First-principles data

With r2SCAN meta-GGA, we obtain for orthorhombic CaPtSi$_3$Y (Imm2, orthorhombic) a magnetic moment per atom of 0.00 μB/atom. Calculations on cubic AuGeLi$_2$ (F$\bar{4}$3m, cubic) with GGA-PBEsol yield a magnetic moment per atom of 0.00 μB/atom. Calculations on tetragonal Cs$_2$I$_4$Pd (P4/mmm, tetragonal) with r2SCAN+rVV10 with independent particles and HSE06's gap, at long wavelengths yield a static birefringence Δn (IPA) of 0.287 and an index of refraction n(λ → ∞) at the independent-particle level of 1.92. With HSE06 hybrid DFT, we obtain for trigonal CaCl$_6$LaLi (P3, trigonal) a computed E$_{gap}$ of 6.00 eV. With r2SCAN meta-GGA, we obtain for orthorhombic MgO$_4$Rb$_2$Si (Cmc2$_1$, orthorhombic) an average volume per atom of 16.9 Å³/atom. Calculations on trigonal H$_6$K$_2$LiRh (P$\bar{3}$m1, trigonal) with r2SCAN+rVV10 yield an average volume per atom of 13.4 Å³/atom. With linear response in r2SCAN, we obtain for cubic CuH$_6$Na$_2$Pd (Fm$\bar{3}$m, cubic) an e-ph coupling parameter λ from the r²SCAN meta-GGA of 0.46. With GGA-PBEsol, we obtain for hexagonal B$_2$Rh$_3$Sc (P$\bar{6}$2m, hexagonal) an average volume per atom of 12.4 Å³/atom. Calculations on monoclinic KO$_2$Sb (C2/c, monoclinic) with r2SCAN meta-GGA yield a heat of formation of -1.65 eV per atom. Experiment gives Cu2HoIn (Fm-3m) a volume of 17.77 Å³/atom (diffraction). Calculations on Heusler Cu$_2$HoIn with PBEsol, at 300 K with vibrations yield an atomic volume at 300 K with phonon contributions (PBEsol) of 17.44 Å³/atom. With the Bethe-Salpeter equation (on r2SCAN's bands, from G0W0's gap), we obtain for dolomite-type B$_2$BaO$_6$Ti (gap: G0W0) a computed first bright exciton energy (based on the G0W0 gap) of 4.32 eV. With GGA-PBE, we obtain for tetragonal BiCsO$_6$Sn$_2$ (P4/mmm, tetragonal) a magnetic moment per atom of 0.00 μB/atom. When In2Te (phase not stated) is measured, the density is 6.47 g/cm³. With r2SCAN+rVV10, we obtain for tetragonal In$_2$Te (I4/mmm, tetragonal) a crystallographic density D$_x$ of 6.90 g/cc, an energy relative to competing phases of 163 meV atom⁻¹, an energy of cohesion of 2.73 eV per atom and a density of states at the Fermi level of 0.32 per eV per atom. Calculations on Ir3Be5Si (I4mm) with r2SCAN meta-GGA yield a magnetic moment per atom of 0.00 μB/atom. Calculations on cubic Na$_3$S$_4$Sb with r2SCAN meta-GGA yield an ε$_∞$ of 4.37, a lowest optic-mode frequency ω$_{opt}$,min of 54 cm-1, an ω$_{max}$(Γ) with LO–TO splitting of 399 cm-1 and a frequency of Na vibrating in phase with its periodic images of 129 cm-1. With r2SCAN+rVV10, we obtain for CaCu (P63/mmc) a heat of formation of -0.07 eV per atom.